Simulation summary

Mg2Ru2Sn, (100)-cut slab, ≈10-Å-thick layer with the outermost Mg substituted by Zn, indices in the ordered crystal's lattice basis / HSE (remark: doubtful: the cells may be in different spin or electronic states, so their differences needn't come from the stated change) / average DOS within approximately ±0.2 eV of the Fermi level: 0.365 states/eV per atom
orthorhombic Ag2HgSnSe4 (space group Pmn21) / r²SCAN / a-axis lattice constant: 8.464 angstrom / b-axis length: 7.503 angstrom / unit-cell edge length c: 7.102 angstrom; vs measured: a = 8.461, b = 7.34, c = 6.99 Å (diffraction, on the paper's own axes)
La3Zn2Al, (110) film, about 13 Å thick / GGA-PBEsol / vacuum work function: 3.1 eV
δ-molybdenum mononitride (space group P63mc), Sc_Mo defect (site 1 of 2), 1 out of 16 / HSE / average DOS within approximately ±0.4 eV of the Fermi level: 0.330 states/eV per atom
(100) tetragonal HfCoPt2 surface (space group I4/mmm), 5.8 Å thin film / r²SCAN / vacuum work function: 4.6 eV
tetragonal Ti3FeCoIr (space group I4/mmm) / GGA-PBEsol / average DOS within approximately ±0.4 eV of the Fermi level: 0.794 states/eV per atom / spin polarisation of the electronic states near the Fermi level: 25.31 % / max. atomic spin moment ms: 1.120 μB / E_mix (ref. Ti3FeIr2 and Ti3FeCo2, both P4/mmm): -16.01 meV per atom
tetragonal GaAl4As5 (space group I-4m2) / PET-OMAD-S (machine-learned potential) / formation enthalpy: -0.4 eV/atom
Zn4S3Se (space group Pmc21), Ga substituting for Zn (site 2 of 4), 1 in 16 / r²SCAN / substitutional energy: 1.8 eV
orthorhombic TiHf2NbO8 (space group Pmm2), Ta_Hf defect (site 2 of 2), 1 out of 4 / PBEsol+DMFT / largest local d moment surviving at long times in the paramagnet: 0.104 μB / largest unscreened (instantaneous) d-shell local moment: 1.447 μB
rhombohedral CdIn2GeO6 (space group R3), neutral Va_Cd defect, cell size N_atoms = 40 / HSE / calculated max. energy gap near EF: 1.694 eV / calculated HOMO-LUMO gap: 0.288 eV / total spin magnetic moment of the cell: 2 μB / max. atomic spin moment ms: 0.372 μB
LiBaP (space group P-6m2), (11-20) surface, 17.5 Å film / GGA-PBEsol / E_surf: 0.8 J m-2
monoclinic Ca5VO6 (space group C2/m), neutral Va_Ca defect (site 2 of 3), cell size N_atoms = 36 / GGA-PBEsol (remark: not the ground state) / total spin magnetic moment of the cell: 7 μB / max. atomic spin moment ms: 2.210 μB
(100) tetragonal BaAuSn3 surface (space group I4mm), 5.0 Å thin film / HSE12+SOC / average DOS within approximately ±0.2 eV of the Fermi level: 0.525 states/eV per atom
hexagonal Mg3Pd (space group P63/mmc) / HSE / calculated band gap: 0.0 eV
orthorhombic Zn4SSeTe2 (space group Pmm2), neutral Te_Zn defect (next to 2 Se and 2 Te), cell size N_atoms = 32 / HSE / mean radial shift ⟨Δr⟩ of the defect's first neighbours (negative if inward): 0.264 angstrom / maximum change in position of a host atom: 0.570 angstrom
hexagonal LaZn3N3 (space group P63/mmc), Al_Zn defect (4-fold site), 1 out of 18 / r²SCAN / a-axis lattice constant: 3.479 angstrom / unit-cell edge length c: 17.70 angstrom / mean dopant–neighbour distance over the 4 closest atoms: 1.952 angstrom / relative variation of the volume per atom: -0.671 %